First-principles data

crystal	space group	theory	result	lab value
Be2Cl6Mg	Fdd2	PBE	magnetic moment per atom 0.00 μB/atom	-
CaCN2	Pnnm	AFQMC on cohesion (with the RPA's size correction)	AFQMC cohesive energy 5.70 eV atom⁻¹; correlation share of E_coh 37 %	-
half-Heusler LiInSn	F-43m	r2SCAN	V/N 25.4 Å³ per atom	volume = 24.80 Å³/atom (diffraction)
Fe3TiO6	P1	r²SCAN+U	computed band gap 0.73 eV	-
NiS8Zr4	F-43m	r2SCAN	formation energy -1.63 eV atom⁻¹	-
BrCsI2Pb perovskite	P4/mmm	r²SCAN+rVV10	magnetic moment per atom 0.00 μB/atom	-
YNi2Ge2	I4/mmm	the RPA on formation and cohesion (on PBEsol's orbitals)	ACFDT-RPA formation energy -0.71 eV atom⁻¹	-
Mn2ScNbO6	R3	r2SCAN	computed smallest direct band-gap energy Eg,dir 2.13 eV	-
BaMn2As2	P-3m1	r²SCAN+rVV10	max. atomic moment 4.07 μB; magnetic polarization J 0.00 T; energy gain of the FM state over the most stable alternative spin configuration -278 meV per magnetic atom	BaMn2As2 (tetragonal ThCr2Si2-type, I4/mmm): ordered moment = 3.88 μB (for Mn, 10 K, neutron powder diffraction)
SbSI (antimony sulfide iodide)	F-43m	r2SCAN	computed band gap 1.61 eV	SbSI (phase not stated): optical gap = 2.0 eV (approximate, intrinsic absorption edge)
Ag2AuBa3Bi3	Cmcm	r2SCAN	magnetic moment per atom 0.00 μB/atom	-
Br3KPd	Pnma	r2SCAN	V/N 27.7 Å³ per atom	-